Formula; Symmetry; expt.; Functional; Result
IrNiSi; P4/nmm; -; r²SCAN-L; volume 12.5 Å³/atom
Rb2MoWCl12; R-3m, No. 166; -; PET-OMat-S (machine-learned potential); volume 30.9 Å³/atom
Rh3Cu2Ag2; Cmcm, No. 63; -; PBEsol; energy of formation 0.16 eV/atom
boron arsenide; P4_2/mnm, No. 136; BAs (F-43m): volume 13.63 Å³/atom (diffraction); SevenNet-l3i5 (machine-learned potential); volume 14.2 Å³/atom